Computed values

Task: estimate the B1WC result for In₃GaSe₂S₂ [Cm, no. 8] (at 1.5 GPa).
Answer: calculated lowest direct band-gap energy E_dir 2.157 eV

Task: estimate the HSE06 result for Rb3Cd2Cl7 [I4/mmm].
Answer: calculated lowest direct band-gap energy E_dir 4.383 eV

Q: What does HSE06 give for Tl₂PdHgCl₆ [C2/m, no. 12] (+1.5% shear strain between [001] and [010])?
A: The calculated lowest direct band-gap energy E_dir is 2.944 eV.

Q: What does HSE06 give for Ga₂SiTe [I4̄2d, no. 122] (-1% uniaxial strain along [001])?
A: The calculated lowest direct band-gap energy E_dir is 1.538 eV.

Q: What does r²SCANh give for CaSnPbTe3 [Imm2]?
A: The calculated lowest direct band-gap energy E_dir is 1.556 eV.

Task: estimate the HISS result for Cs4Au2PAs [Amm2].
Answer: calculated lowest direct band-gap energy E_dir 1.645 eV

Q: What does rVV10 give for nitrogen (N) [C222₁, no. 20] (at 2 GPa)?
A: The calculated lowest direct band-gap energy E_dir is 6.942 eV.
Experiment gives N2 (Pa-3) an optical gap of 8.5 eV (film, 6 K, VUV absorption).

Task: estimate the LDA result for ZrPt3S8 [P-3m1] (on the lattice of Hf3ZrS8).
Answer: calculated lowest direct band-gap energy E_dir 0.748 eV

Task: estimate the rSCAN result for Ga₃Al₃P₄Bi₂ [Pmm2, no. 25].
Answer: calculated lowest direct band-gap energy E_dir 0.483 eV

Task: estimate the HSE12s result for HfZrSnS₆ [P312, no. 149] (on the lattice of HfZrSnSe6).
Answer: calculated lowest direct band-gap energy E_dir 1.618 eV

Task: estimate the PBEsol+D3(BJ) result for Ruddlesden-Popper barium orthostannate [I4/mmm, no. 139] (+4.5% uniaxial strain along [100], other dimensions held).
Answer: calculated lowest direct band-gap energy E_dir 2.772 eV

Q: What does HSE06 give for MgSn₅Te₆ [C2/m, no. 12]?
A: The calculated lowest direct band-gap energy E_dir is 0.540 eV and the directional harmonic mean hole mass ⟨1/mh*⟩⁻¹ is 0.087 mₑ.

Q: What does HSE06 give for AgCdSbO₄ [I4̄, no. 82]?
A: The calculated lowest direct band-gap energy E_dir is 1.901 eV.

Task: estimate the r²SCAN result for NaCaLuH₆ [P6̄, no. 174] (at 2.5 GPa).
Answer: calculated lowest direct band-gap energy E_dir 4.108 eV

Q: What does evGW0@PBEsol give for CsAuS [Cmcm, no. 63]?
A: The calculated lowest direct band-gap energy E_dir is 3.328 eV.

Q: What does HSEsol give for K₂CaCdSb₂ [P4̄m2, no. 115]?
A: The calculated lowest direct band-gap energy E_dir is 1.240 eV.